Computed values

We ran r²SCAN on orthorhombic Ti3GaO (Cmcm) and found that its calculated band-gap energy is 0.00 eV. Experimentally, it has a band gap of 0 eV (metallic, no gap).